Computed values

calcium orthostannate (space group Pbam) (under +3.6% shear between [100] and [010]) was studied in rigid-ion Morse (force field), where its energy relative to the unstrained cell equals 4.096 meV/atom and its shear stress equals 2.757 GPa.

Within rev-vdW-DF2, WVSe2Te2 (space group P-6m2) (AFM, alternating (0001) planes) is found to have a lattice constant a of 3.438 Å, a lattice constant c of 13.19 Å, a density of 7.968 g/cm³ and a mean distance to the nearest neighbour of 2.623 Å.

zirconium germanate (space group Cmmm) was studied in PBEsol, where its static dielectric constant equals 24.4.

Within PBE, YScInN3 (space group P3m1) is found to have a lowest optical phonon at the zone centre (negative if imaginary) of 98.23 cm⁻¹ and a mean electronic relative permittivity of 9.346.

Within PBEsol, ordered Si0.5Ge0.5 (space group Imm2) (-0.5% biaxial strain parallel to (010)) is found to have an energy relative to the unstrained cell of 0.670 meV/atom and a mean in-plane stress, positive in tension of -0.936 GPa.

Within HSEsol, cubic cesium silver indium bromide is found to have a calculated band gap of 1.21 eV. When it is measured, the optical gap is 2.36 eV (powder, diffuse reflectance).

dhcp aluminum (1.5 GPa) was studied in LDA, where its lowest optical phonon at the zone centre (negative if imaginary) equals 84.77 cm⁻¹.

Within optB88-vdW, MoWS4 (space group P-6m2) (+1.6% biaxial strain in the (0001) plane) is found to have a mean electron effective mass of 0.66 m_e.

Within GW (G₀W₀@PBEsol), ScTaPd2Ge2 (space group R3m) (on the lattice of ScTaPd2Sn2) is found to have a calculated band gap of 0.70 eV.

Within LDA, monoclinic InGaO3 (space group C2/m) (+0.8% biaxial strain in the (001) plane) is found to have a mean electron effective mass of 0.20 m_e.

ditungsten carbide (space group Pbcn) ([001] axis strained uniaxially by -1.6%) was studied in PET-OMat-S (machine-learned potential), where its energy relative to the unstrained cell equals 3.359 meV/atom and its uniaxial stress, positive in tension equals -5.404 GPa.

Within r2SCAN, NaSr2Fe3O6 (space group Fmmm) is found to have a net magnetic moment of 0.00 μB/atom.

A two-dimensional structure of calcium bromide was studied in RPBE, where its calculated band gap equals 5.13 eV.

chalcopyrite CuAlS2 (space group I-42d) was studied in PBE, where its formation energy equals -0.82 eV/atom.

Within PBEsol, Sc2In2BN5 (space group Cm) is found to have a mean distance from the B site to its 6 nearest neighbours of 2.120 Å.

Within LDA, ordered Ta0.5Nb0.5N (space group Imm2) (-3% biaxial strain parallel to (001)) is found to have a volume of 10.0 Å³/atom.

AlInO3 (space group R3c) (in the ScInO3 lattice) was studied in LDA, where its calculated band gap equals 1.54 eV.

Within PBE, ordered Nb0.5Ta0.5O2 (space group Pmn21) is found to have a formation energy of -2.58 eV/atom.

eta-AuSn4 (space group Ccce) (+1.6% biaxial strain parallel to (010)) was studied in r2SCAN+rVV10, where its density of states within about 0.2 eV of the Fermi level equals 0.421 states/eV per atom.

ordered Hf0.5Zr0.5Cl4 (space group P-1) (-1.2% biaxial strain parallel to (100)) was studied in optB88-vdW (remark: doubtful), where its mean electron effective mass equals 4.72 m_e.

TiNbAlC (space group P-3m1) ([1-100] axis strained uniaxially by +1.2%) was studied in LDA, where its volume equals 13.8 Å³/atom.

Within PET-OMat-S (machine-learned potential), Ba2CrVS6 (space group P-3m1) is found to have a bulk modulus of 48 GPa.

Within vdW-DF-cx, YBr (space group P-3m1) is found to have a lowest optical phonon at the zone centre (negative if imaginary) of 38.25 cm⁻¹.

Within PBEsol, ZrSiC2 (space group R3m) ([0001] axis strained uniaxially by +1.6%) is found to have a lattice constant a of 3.274 Å, a lattice constant c of 17.16 Å, a density of 4.484 g/cm³, a mean distance to the nearest neighbour of 1.981 Å, a shortest distance from Zr to its first shell of neighbours of 2.117 Å and a longest distance from Zr to its first shell of neighbours of 2.273 Å.

Within PBE, PbBi2Te4 (space group I-4m2) (remark: without LO-TO splitting) is found to have a highest zone-center phonon frequency of 102 cm-1.

Within PBEsol, In3AlAs4 (space group R3m) is found to have a formation energy of -0.24 eV/atom.

Within PET-OMat-S (machine-learned potential), MgMnO3 (space group I4/mcm) is found to have a volume of 9.9 Å³/atom.

Within PBEsol, TiSiC2 (space group P3m1) (+3% biaxial strain parallel to (0001)) (remark: doubtful) is found to have a mean electron effective mass of 0.84 m_e.

Within PBE+D3(BJ), ordered InSe0.75S0.25 (space group R3m) (under biaxial strain of -2.4% in the (0001) plane, other dimensions fixed) is found to have a mean distance to the nearest neighbour of 2.609 Å, a shortest distance from S to its first shell of neighbours of 2.542 Å and a longest distance from S to its first shell of neighbours of 2.542 Å.

Within PBEsol, Ge2SiN4 (space group Cc) (+1.5% biaxial strain parallel to (100)) (remark: doubtful) is found to have a hole mass (harmonic mean over directions) of 1.408 m_e and an energy relative to the unstrained cell of 6.026 meV/atom.

ZrSSe (space group P3m1) was studied in LDA, where its formation energy equals -1.60 eV/atom.

Within MACE-MPA-0 (machine-learned potential), TaCo3 (space group Pm-3m) (in the TaRu3 lattice) is found to have a shear modulus (Hill average) of 50.28 GPa, a Young's modulus (Hill average) of 120.2 GPa, an elastic constant C11 of 118.7 GPa, an elastic constant C12 of 39.27 GPa, an elastic constant C44 of 58.90 GPa and a Poisson's ratio (Hill average) of 0.195.